DFT results

CHGNet 0.3.0 (machine-learned potential) run on GaNiGe₂O₆ [R3] finished: bulk modulus B0 = 150 GPa
MACE-MPA-0 (machine-learned potential) run on PbHgY [P6₃mc] (remark: doubtful: it relaxed to a cell whose proportions differ from the given one's by over 8%) finished: lowest optical-branch frequency at the BZ center (negative for an imaginary mode) = 31.00 1/cm
rev-vdW-DF2 run on ordered FeS₀.₅Te₀.₁₂₅Se₀.₃₇₅ [I4mm], uniaxial [100] strain of +1.2% finished: cell volume per atom = 17.5 Å³/atom
r²SCAN run on rock-salt CdTe [Fm-3m] finished: a-axis lattice constant = 6.084 angstrom, calculated density = 7.078 g/cm3, average nearest-neighbor distance ⟨dNN⟩ = 3.042 angstrom, shortest bond length from Te to its first coordination sphere = 3.042 angstrom, longest Te bond length in the first coordination shell = 3.042 angstrom [lab value: CdTe (F-43m): density = 5.9 g/cm³ (298 K)]
LDA run on Co₂KS₂ [I4/mmm] (remark: doubtful: the result may owe much to the strain of another method's geometry) finished: net spin moment = 0.88 Bohr magnetons per atom
HSE06 run on Sn₂Rh [Cmce] finished: density of states within about 0.4 eV of the Fermi energy = 0.290 states/eV per atom
LDA run on BaAg2GeSe4 [I-42m], on the lattice of BaAg2SiSe4 finished: density of states within about 0.2 eV of the Fermi energy = 0.016 states/eV per atom
PBEsol run on Ta₅V₄ [I4/mmm] finished: cell volume per atom = 15.6 Å³/atom
LDA run on Bi₂In [P6/mmm], uniaxial [1-100] strain of -0.8% (remark: doubtful) finished: Fermi velocity averaged over the Fermi surface = 10.18 10⁵ m/s
MACE-MPA-0+D3(BJ) (machine-learned potential) run on NdOI [P4/nmm] finished: cell volume per atom = 24.6 Å³/atom
r²SCAN run on RbZnCoH6 [P312] finished: cell volume per atom = 11.3 Å³/atom
r2SCAN+D3(BJ) run on GaAlNBi [Pmn2₁], (010)-plane biaxial strain: +1.2% finished: density of states within about 0.2 eV of the Fermi energy = 0.290 states/eV per atom, strain energy per atom = 2.865 meV per atom, average in-plane stress (σxx + σyy)/2 (tensile > 0) = 1.950 GPa
OFR2 run on RhIrMoCo [Pmmm] finished: cell volume per atom = 13.2 Å³/atom
LAK run on A-lanthana finished: cell volume per atom = 17.0 Å³/atom [lab value: La2O3 (Ia-3): volume = 18.62 Å³/atom (diffraction)]
r²SCAN run on ordered In₀.₇₅Ga₀.₂₅Se₀.₇₅S₀.₂₅ [Cm], (100)-plane biaxial strain: +1% finished: calculated lowest direct band-gap energy E_dir = 0.883 eV
rigid-ion Morse (force field) run on Li2BaSiO4 [I-42m], on the lattice of Li2BaGeO4 finished: G_Hill = 27.77 GPa, isotropic Young's modulus in the Voigt–Reuss–Hill (VRH) scheme = 72.04 GPa, c11 = 91.97 GPa, c12 = 66.27 GPa, c13 = 27.97 GPa, c33 = 106.4 GPa
AM05 run on MgAg2GeTe4 [P1] (remark: doubtful: it includes the strain energy of another functional's geometry) finished: ΔHf = -0.17 eV/atom
PBEsol run on ordered Hf₀.₂Zr₀.₈N [I4/mmm], (001) in-plane biaxial strain of +2.4%, no out-of-plane cell relaxation finished: density of states within about 0.2 eV of the Fermi energy = 0.343 states/eV per atom, strain energy per atom = 26.37 meV per atom, average in-plane stress (σxx + σyy)/2 (tensile > 0) = 14.30 GPa
MACE-MPA-0 (machine-learned potential) run on SnTaBa₂O₆ [P4/mmm] finished: c44 = 66.93 GPa, ν (Hill average) = 0.210, vL (polycrystal) = 5.131 km/s, S-wave velocity of the polycrystalline material = 3.109 km/s, elastic Debye temperature θD = 414.4 K
PBEsol run on ordered In₀.₂₅Ga₀.₅Al₀.₂₅As [I-4] finished: calculated E_gap = 0.55 eV
PBEsol run on Cu₇Pt₅ [Cmmm] finished: elastic Debye temperature θD = 281.7 K
LDA run on Pt2Cu3Al5 [P4/mmm] finished: calculated E_gap = 0.00 eV
PBEsol run on PtCo5Al6 [Cmmm] finished: lowest optical-branch frequency at the BZ center (negative for an imaginary mode) = 120.3 1/cm
revTPSS run on NiScNS [P4/mmm] finished: optical reflectivity at a wavelength of 589 nm = 40.48 %, index of refraction n for 589 nm light = 1.421, absorption index k at 589 nm = 1.921, index of refraction n for 193 nm light = 1.720, absorption index k at 193 nm = 1.548